Calculated properties

According to HSE06, Hg6S5Se (space group C222) (cell parameters taken from Cd6S5Se) has a calculated band gap of 0.29 eV.

According to LDA, CoMnB2 (space group Pmc21) has a calculated band gap of 0.00 eV.

At the HSE06 level, Al3Rh5 (space group Cmmm) (ε_biax = +2% in the (010) plane, all other strains zero) shows a calculated band gap of 0.00 eV.

At the HSE06 level, Sc6Bi2SbTe3 (space group C2/m) (-4.5% biaxial strain in the (001) plane) shows a calculated band gap of 0.00 eV.

At the optB86b-vdW level, V6ZrHfGe4 (space group Amm2) (cell parameters taken from HfZrTi6Ge4) shows a calculated band gap of 0.00 eV.

According to HSE06, Pb2Te5 (space group C2/m) (cell parameters taken from Sn2Te5) has a calculated band gap of 0.60 eV.

At the HSE06 level, wurtzite-derived zinc silicon nitride (+4.5% shear, axes [001] and [100]) shows a calculated band gap of 4.78 eV.

Measurements on unstrained MoB (β, Cmcm) find a band gap of 0 eV (metallic, no gap). According to r2SCAN+D3(BJ)-ATM, beta-molybdenum monoboride (space group Cmcm) (+1.6% strain applied along the [010] axis) has a calculated band gap of 0.00 eV.

At the PBEsol level, AuSi4 (space group Ccce) shows a calculated band gap of 0.00 eV.

At the HSE06 level, Sn3Ge2Si3 (space group P3m1) (at 3 GPa) shows a calculated band gap of 0.00 eV.

According to PBEsol+DMFT, TiSc3N2 (space group P63/mmc) (external pressure of 6 GPa) has a calculated band gap of 0.00 eV.

According to TPSSh, corundum-type Ta2Mg4O9 has a calculated band gap of 5.37 eV.

According to r2SCAN, AgAlS2O8 (space group C2/m) has a calculated band gap of 4.06 eV.

In experiments on LaLuO3 (Pnma), the optical gap is 5.6 eV (at an unstated temperature, on a single crystal). At the PBEsol level, lanthanum lutetium oxide (space group P3m1) shows a calculated band gap of 4.02 eV.

According to PBEsol, Co5RuWNb (space group Pmm2) has a calculated band gap of 0.00 eV.

At the evGW@r2SCAN level, CaSrZr2O6 (space group I-42m) (at 4 GPa) shows a calculated band gap of 6.37 eV.